Computed values

Experimentally, bulk SiC (3C, F-43m) has a band gap of 2.2 eV (bulk). With DFT-LDA, we obtain for the (110) surface of 3C-SiC (space group F-43m) (10.8 Å film, hydrogen-capped) a theoretical band-gap energy of 1.82 eV. Calculations on Zr5Al2C3 (space group #166) with DFT-LDA yield a N(E) within ~0.4 eV of EF of 0.357 states/eV per atom. With LDA (VWN), we obtain for CdI2-type MgI2 a theoretical band-gap energy of 3.36 eV. Calculations on Au3Bi3In2Sn (space group #156) with PET-OMAD-S (machine-learned potential) yield a mean atomic volume of 26.2 Å³/atom. Calculations on a tellurium substitutional on phosphorus (TeP) (site 6 of 8) in GaAl2BP4 (space group #6) (1 out of 16) with DFT-LDA yield a theoretical maximum gap around the Fermi energy of 0.796 eV and a theoretical HOMO-LUMO gap of 0.000 eV. With DFT (PBE), we obtain for a neutral N vacancy (next to 6 Hf) in Hf2Zr3N5 (space group C2/m) (30-atom cell, from the pure elements) (remark: doubtful) a formation enthalpy of 3.05 eV. When NaSbO3 (R-3) is measured, the band gap is 3.6 eV (ilmenite). With PBE0@PBE, we obtain for brizziite (NaSbO3) a theoretical band-gap energy of 5.03 eV. With DFT-LDA, we obtain for a neutral lead vacancy (VPb) (site 2 of 2) in Pb4SnSe5 (space group #12) (vs. pure elements, 30 atoms/cell) (remark: doubtful: it includes the strain energy of another functional's geometry) a formation enthalpy of 1.96 eV. Calculations on the (11-20) surface of In3As2Sb (space group P3m1) (4.4 Å film) with DFT-LDA yield a theoretical band-gap energy of 1.41 eV. Measurements on Fe3Ga (Pm-3m) find a = 3.701 Å (diffraction). Calculations on L12 Fe3Ga with DFT (PBEsol) yield a cell parameter a of 3.618 angstrom, a density ρ of 8.319 g/cm3, a mean nearest-neighbour distance of 2.558 angstrom and a shortest interatomic contact of 2.558 angstrom. Calculations on the (001) face of C54 TiSi2 (10.7 Å thick film) with BLYP yield a N(E) within ~0.2 eV of EF of 0.636 states/eV per atom. With PBE0@PBE, we obtain for Au substituting for Mg (site 3 of 3) in Mg7ZnO8 (space group Cmmm) (7.14% Au) a theoretical HOMO-LUMO gap of 2.765 eV, a net magnetic moment of the simulation cell (spin only) of 1 Bohr magnetons and a highest spin magnetic moment among all atomic sites of 0.494 Bohr magnetons. Calculations on the (001) face of NaHS (space group #11) (11.6 Å thick film) with DFT-LDA yield a surface energy σ of 0.27 J/m^2. Calculations on the (110) face of FeCoO2 (space group #123) (8.5 Å thick film) with DFT (PBEsol) (remark: not the ground state) yield a surface energy σ of 0.60 J/m^2. Calculations on the (110) face of ordered Ga0.5Al0.5N (space group #123) (6.2 Å thick film) with PET-MAD-S 1.6 (machine-learned potential) yield a surface energy σ of 1.29 J/m^2. Calculations on Ti5Ni3Si8 (space group #6) with DFT (PBE) yield a mean atomic volume of 13.9 Å³/atom. Calculations on WV2MoO10 (space group P-4) with SevenNet-l3i5+D3(BJ) (machine-learned potential) (remark: doubtful: it relaxed to a cell whose proportions differ from the given one's by over 8%) yield an arithmetic mean of the Voigt and Reuss shear moduli of 27.92 GPa, a Young's modulus (Voigt–Reuss–Hill average) of 63.57 GPa, an elastic constant C11 of 106.2 GPa, an elastic constant C12 of -1.80 GPa, an elastic constant C13 of 19.04 GPa and an elastic constant C33 of 25.11 GPa. Calculations on ordered GaSe0.625S0.375 (space group #156) with PBE+D4 (remark: doubtful: it includes the strain energy of another functional's geometry) yield an enthalpy of formation of -0.60 eV/atom. With PET-OMAD-S (machine-learned potential), we obtain for the (10-10) face of TiMoN2 (space group #164) (4.9 Å thick film) a surface energy σ of 1.79 J/m^2. With DFT (PBE), we obtain for the (010) face of Zr3CN2 (space group #71) (9.3 Å thick film) a mean nearest-neighbour distance of 2.220 angstrom, a height difference between the highest and lowest nuclei in the film of 7.032 angstrom and a shortest interatomic contact of 2.122 angstrom. Calculations on a neutral native oxygen interstitial (O_i) in MnV2O6 (space group #12) (27 atoms per supercell) with DFT-LDA yield a net magnetic moment of the simulation cell (spin only) of 15 Bohr magnetons and a highest spin magnetic moment among all atomic sites of 4.423 Bohr magnetons. With SevenNet-0 (machine-learned potential), we obtain for Al substituting for Ge (site 6 of 9) in Ge3Si (space group P3m1) (1 in 27) a substitution energy E_sub of 0.24 eV. With DFT (PBEsol), we obtain for a neutral aluminum-on-copper antisite defect (AlCu) in Cu2InAlO4 (space group #164) (32 atoms per supercell) an average outward movement of the atoms coordinating the defect site of -0.070 angstrom and a maximum host-atom displacement Δr_max of 0.166 angstrom. Calculations on Hg3Zn2CdS3Se3 (space group #157) with r2SCAN+rVV10 (remark: doubtful: it includes the strain energy of another functional's geometry) yield an enthalpy of formation of -0.53 eV/atom.